Simulation summary

Task: estimate the LDA result for SnSrO₃ [R3̄c, rhombohedral].
Answer: computed band-gap energy 1.74 eV
In experiments on SnSrO3 (Pnma), the band gap is 3.9 eV (powder, 295 K, UV-Vis-NIR reflectance).

Q: What does SevenNet-l3i5 (machine-learned potential) give for PdAu3N [Pm-3m]?
A: The softest optical mode frequency at q = 0 (negative if unstable) is 62.73 cm^-1.